Nb₄C₃Hf (P6₃/mmc), (0001)-plane biaxial strain: -1.5% / GGA-PBEsol / calculated band gap 0.00 eV
hexagonal boron nitride, +1% [0001] uniaxial strain / DFT-LDA / calculated smallest direct gap 3.487 eV; vs measured: BN (hexagonal (h-BN), P63/mmc): smallest direct gap 6.45 eV (film, doped, 300 K, photocurrent excitation spectroscopy)
A15 Mo3Ga (Pm-3n) / GGA-PBEsol / lattice constant a 4.915 Å / density 10.00 g/cm³ / mean distance to the nearest neighbour 2.530 Å / shortest distance from Ga to its first shell of neighbours 2.747 Å / longest distance from Ga to its first shell of neighbours 2.747 Å; vs measured: a = 4.943 Å (β-W type)
TaNb₅As₂P₄ (Imm2), (001)-plane biaxial strain: +1% / SevenNet-l3i5 (machine-learned potential) / volume 16.9 Å³/atom
2H-aluminium nitride, -1.6% [0001] uniaxial strain / revPBE / hole mass (harmonic mean over directions) 0.669 m_e
diniobium pentoxide (Pmmn) / GGA-PBEsol / energy of formation -2.76 eV/atom; vs measured: Nb2O5 (phase not stated): formation enthalpy -1901 kJ/mol, or -2.815 eV/atom (298 K)
CaCdZnO3 (P3m1) / GGA-PBEsol / energy of formation -1.74 eV/atom
KNaSb₂O₆ (R3) / GGA-PBE / mean electron mass 0.42 m_e
Hg₄Te₃S (Cmmm) / GGA-PBE / volume 29.0 Å³/atom
FePtNi₆ (Pmm2), (001) in-plane biaxial strain of -1.5%, no out-of-plane cell relaxation / GGA-PBE / density of states within about 0.2 eV of the Fermi level 1.257 states/eV per atom / spin polarisation near the Fermi level -71.36 % / largest spin moment on one atom 2.895 μB / energy relative to the unstrained cell 7.860 meV/atom / mean in-plane stress, positive in tension -7.330 GPa
Ga₅AlN₆ (P31m) / DFT-LDA / energy of formation -0.97 eV/atom
Ba2ScNbO6 (P4/mmm), +1% uniaxial strain along [110] / r2SCAN meta-GGA / energy relative to the unstrained cell 1.009 meV/atom / uniaxial stress, positive in tension 2.547 GPa
Ruddlesden-Popper Sr2TiO4 (I4/mmm), +1.5% biaxial strain in the (100) plane / rigid-ion Morse (force field) / volume 14.1 Å³/atom; vs measured: unstrained Sr2TiO4 (I4/mmm): volume 13.58 Å³/atom (diffraction)
LiSbTe2 (R-3m) / PBE+D3 (remark: without LO-TO splitting) / top optical phonon 218 cm-1
beta-salt of tartar / r2SCAN meta-GGA / energy relative to the P63/mmc structure -12.75 meV/atom
Cu₂NF (P4̄m2), (001)-plane biaxial strain: -1.6% / GGA-PBE / lattice constant a 2.894 Å / lattice constant c 5.668 Å / density 5.600 g/cm³ / mean distance to the nearest neighbour 1.955 Å / shortest distance from Cu to its first shell of neighbours 1.879 Å / longest distance from Cu to its first shell of neighbours 1.879 Å
chalcopyrite silver thioaluminate (I4̄2d) / HSE06@PBE / calculated smallest direct gap 3.161 eV; vs measured: band gap 3.13 eV (chalcopyrite)
Mg₃NiGe₂O₈ (P3̄m1) / PBE+U / volume 11.2 Å³/atom
γ-trisilicon tetranitride, 4.5 GPa / GGA-PBEsol / static permittivity 12.2; vs measured: Si3N4 (phase not stated) at ambient pressure: static permittivity 7.6 (commercial sintered ceramic (IRBAS))
TlBPAs (R3m) / DFT-LDA / lowest optical phonon at the zone centre (negative if imaginary) 46.32 cm⁻¹
CoPdGeSi (Pmn2₁) / DFT-LDA / density of states within about 0.2 eV of the Fermi level 0.323 states/eV per atom
TiTa₅Al₂C₄ (P3m1) / DFT-LDA / lattice constant a 3.073 Å / lattice constant c 18.79 Å / density 11.40 g/cm³ / mean distance to the nearest neighbour 2.259 Å / shortest distance from Ti to its first shell of neighbours 2.078 Å / longest distance from Ti to its first shell of neighbours 2.078 Å
MgMn₃F₈ (Immm) / GGA-PBE / net moment 0.42 μB/atom
lithium indate (P4/nmm), (001)-plane biaxial strain: +1.5% / PBE+D3(BJ) / volume 11.8 Å³/atom